DFT results

ordered Hf₀.₅Zr₀.₅SiO₄ (No. 119) (uniaxial [100] strain of -2.4%) was studied in DFT-PBEsol (remark: doubtful), where its electron band mass equals 1.72 m_e.
BaNbPO₂ (No. 123) was studied in DFT-PBEsol, where its average volume per atom equals 16.9 Å3/atom.
Measurements on AgNbO3 (Pbcm) find a band gap of 2.8 eV (polycrystal, UV-vis absorption). Within DFT-PBE, AgNbO₃ (silver metaniobate) (No. 221) is found to have a calculated lowest direct band-gap energy E_dir of 1.612 eV.
Within PET-OMAD-S+D3(BJ) (machine-learned potential), ordered CsAuI₁.₅Cl₁.₅ (No. 42) (uniaxial [001] strain of -2.4%) is found to have an energy difference ΔE with respect to the unstrained lattice of 2.501 meV atom⁻¹ and an axial stress under uniaxial loading (tensile positive) of -1.095 GPa.
Within DFT-PBEsol, La₂NiSiS₆ (No. 123) is found to have an average volume per atom of 18.5 Å3/atom.
Ta₃CN₂ (No. 12) (uniaxial [100] strain of -0.5%) was studied in PET-OMAD-S (machine-learned potential), where its energy difference ΔE with respect to the unstrained lattice equals 0.346 meV atom⁻¹ and its axial stress under uniaxial loading (tensile positive) equals -2.100 GPa.
Within DFT-PBE, Sc₅Ni₂In₄ (No. 55) is found to have a heat of formation of -0.53 eV/atom.
Mn₆IrNi (No. 187) was studied in DFT-PBE, where its DOS within ~0.2 eV of EF equals 0.829 states/eV per atom.
Within DFT-PBEsol, CoNi₄Si₁₀ (No. 166) (uniaxial [0001] strain of -2.25%) is found to have a DOS within ~0.4 eV of EF of 0.229 states/eV per atom, an energy difference ΔE with respect to the unstrained lattice of 5.559 meV atom⁻¹ and an axial stress under uniaxial loading (tensile positive) of -6.206 GPa.
Ga₃SbTe₆ (No. 160) was studied in vdW-DF-cx, where its average volume per atom equals 28.6 Å3/atom.
ordered ZrGe₀.₅Si₀.₅O₄ (No. 82) was studied in SevenNet-l3i5+D3(BJ) (machine-learned potential), where its average volume per atom equals 10.3 Å3/atom.
Within PET-OMat-S (machine-learned potential), Al₂NP (No. 160) (ordered Pm structure with 50% unlike-atom pairs) is found to have an average volume per atom of 15.2 Å3/atom.
Within DFT-PBEsol, a two-dimensional structure of Ga₃Sb₂N (remark: doubtful) is found to have a work function φ of 4.54 eV.
Within WC, TiVO₃ (No. 148) (+2% biaxial strain parallel to (11-20), zero out-of-plane strain) is found to have a magnetic moment of 0.00 Bohr magnetons per atom.
When unstrained SiC (3C, F-43m) is measured, the smallest direct gap is 6.0 eV (298 K). Within HSE06@PBE, 14H-carborundum (biaxial ε∥ = -3.6%, (0001) plane) is found to have a calculated lowest direct band-gap energy E_dir of 3.896 eV.
Within DFT-PBE, half-Heusler HfPtGe (No. 216) is found to have a heat of formation of -0.93 eV/atom.
In experiments on BaTiO3 (tetragonal, P4mm), the smallest direct gap is 3.05 eV (single crystal, 298 K, from k^2 extrapolation, optical absorption edge). orthorhombic barium metatitanate was studied in GW (G0W0@PBE), where its calculated lowest direct band-gap energy E_dir equals 4.586 eV.
Within DFT-PBEsol, ordered Zr₀.₅Ti₀.₅O₂ (No. 12) is found to have an average volume per atom of 12.8 Å3/atom.
Within PET-OMAD-S (machine-learned potential), HfZr₂O₆ (No. 139) (pressure: 3 GPa) is found to have an average volume per atom of 10.6 Å3/atom.
Within DFT-PBE, InAl7N8 (Pm) (on the lattice of GaAl7N8) is found to have a static k value of 8.8.
Within DFT-PBEsol, Ru₃Co₃Ni (No. 160) (uniaxial [0001] strain of +1.5%) is found to have an average lateral strain of -0.269 %.
HfTaAlC (No. 164) (uniaxial [0001] strain of -1.2%) was studied in DFT-PBE, where its average lateral strain equals 0.295 %.
Within DFT-PBE, SrTi2B2O7 (R32) is found to have a highest spin magnetic moment among all atomic sites of 0.789 μB.
In₆Se₅S (No. 8) was studied in r2SCAN+D4, where its electron band mass equals 0.13 m_e.